Simulation summary

Crystal & Symmetry & Case & Functional & Remark & Work function φ [eV] & experiment \\
\hline
TaMo3Se8 & - & nanosheet & r2SCAN meta-GGA & - & 5.47 & - \\
CuAl3 & C2/m & (010) facet, slab thickness = 7.0 Å & DFT (PBE) & - & 3.95 & - \\
tantalum disulfide (TaS2) & - & S-site Se (SeS) in a sheet, 1/24 substitution & r2SCAN meta-GGA & - & 5.15 & - \\
ordered HfGe0.5Si1.5 & C2 & (100) facet, slab thickness = 6.6 Å & DFT (PBE) & - & 4.05 & - \\
RuSe2 & Pnnm & (100) surface, 9.8 Å film & DFT (PBEsol) & - & 4.83 & - \\
WPb2 & P6_222 & (0001) facet, slab thickness = 7.6 Å & DFT (PBEsol) & - & 4.27 & - \\
C40 NbSi2 & P6222 & (0001) surface, 10.9 Å film & DFT-LDA & - & 4.32 & NbSi2 (P6222): work function 4.34 eV \\
zirconia (ZrO2) & - & (100)-cut slab, ~7 Å thick, outermost O replaced by S & DFT (PBEsol) & - & 4.39 & - \\
γ-MoC & P-6m2 & (11-20) surface, 5.8 Å film & DFT (PBE) & - & 3.90 & MoC (phase not stated): work function 3.8 eV \\
TiMoC & P3m1 & (11-20) surface, 6.0 Å film & DFT (PBE) & - & 3.52 & - \\
khatyrkite (Al2Cu) & - & (101) facet, slab thickness = 9.5 Å & DFT (PBE) & - & 4.52 & - \\
BiSb3Se6 & - & Sb-site Ti (TiSb) (site 1 of 3) in a sheet, 1/6 substitution & TPSS & doubtful & 4.77 & - \\
PtNiSi2 & P4mm & (110) facet, slab thickness = 4.6 Å & DFT-LDA & - & 5.19 & - \\
Ni3Cu2Al5 & P4/mmm & (110) facet, slab thickness = 6.2 Å & r2SCAN meta-GGA & - & 4.80 & - \\
ordered HfTe1.5S1.5 & Pm & nanosheet, 1 monolayer & DFT-LDA & doubtful & 4.88 & - \\
Lu2Pd2In & - & (100) film, about 8 Å thick (on the ordered crystal's own axes) & DFT (PBEsol) & - & 3.45 & - \\
KIn2Ga2 & I4/mmm & (100) facet, slab thickness = 9.2 Å & DFT (PBEsol) & - & 3.59 & - \\
1T-TaSe2 & P-3m1 & sheet, 4 layers & PBE+D3(BJ) & - & 4.74 & TaSe2 (P63/mmc): work function 5.5 eV (film, 4 layers, in-situ ultraviolet photoemission) \\
CuSnO2 & P4mm & nanosheet, 4 monolayers & PBE+U & doubtful & 4.89 & - \\
CoPdNi & - & (11-20)-cut slab, thickness ≈ 8 Å & PW91 & - & 4.25 & - \\
GeBi2Te4 & - & neutral Ge vacancy (VGe) in a sheet, biaxial strain ε_∥ = +1%, cell size 28 atoms & PW91 & - & 5.29 & - \\
B27 titanium monosilicide & - & (010) facet, slab thickness = 7.2 Å & DFT-LDA & - & 4.21 & - \\
Ta5NbC3N3 & Amm2 & (010) facet, slab thickness = 4.5 Å & r2SCAN meta-GGA & - & 4.49 & - \\
TiRhCoAl & P4mm & (110) facet, slab thickness = 4.2 Å & RPBE & - & 4.42 & - \\
Co2HfSi2 & I4/mmm & (100) surface, 7.5 Å film & optB86b-vdW & - & 4.75 & - \\
TiMoN2 & P-3m1 & (10-10) facet, slab thickness = 7.4 Å & DFT-LDA & - & 4.55 & - \\
TaW & Cmmm & (100) surface, 14.4 Å film & DFT (PBEsol) & - & 4.11 & - \\
copper (Cu) & - & (110) facet, slab thickness = 8.8 Å & PBE+D3(BJ) & - & 4.35 & work function 4.45 eV (fcc, (110) face) \\
FeCoNi & I4mm & (100) facet, slab thickness = 4.9 Å & revPBE & - & 3.85 & - \\
rutile molybdenum dioxide & - & (001) facet, slab thickness = 6.4 Å & DFT (PBE) & - & 4.63 & MoO2 (P21/c): work function 5.9 eV (photoemission spectroscopy) \\
CuAu2 & C2/c & (001) surface, 11.4 Å film & DFT (PBEsol) & - & 5.19 & - \\
W2Mo & Cmmm & (010) surface, 19.1 Å film & DFT (PBE) & - & 4.01 & - \\